crystal, symmetry, case, theory, remark, V/N [Å3/atom], measured
Ti₄SnS₇Se₃, P3m1, -, rev-vdW-DF2, -, 20.5, -
lanthanum manganese rhodium boride La₂Mn₄RhB₄, Fmmm, -, MACE-MPA-0 (machine-learned potential), doubtful: it relaxed to a cell whose proportions differ from the given one's by over 8%, 13.4, -
Pt2S3, R-3m, at 1.5 GPa, rev-vdW-DF2, -, 17.3, -
NbNiSi3, Cmmm, -, DFT-LDA, -, 13.9, -
intermetallic Ru₂NiAl₃, P4/mmm, -1.6% uniaxial strain along [001], MACE-MPA-0 (machine-learned potential), -, 13.0, -
disilicon dinitride oxide, Cmc2₁, -, MS0, -, 11.9, volume 11.70 Å³/atom (diffraction)
palladium platinum carbide Pd₂PtC₂, C2, -1.5% biaxial strain in the (010) plane, HSE06 hybrid DFT, -, 12.2, -
C7H13Cl2N, P212121, at 2 GPa, PBEsol+D3, -, 7.9, "C7H13Cl2N (P212121) at ambient pressure: volume 9.96 Å³/atom (293 K, diffraction)"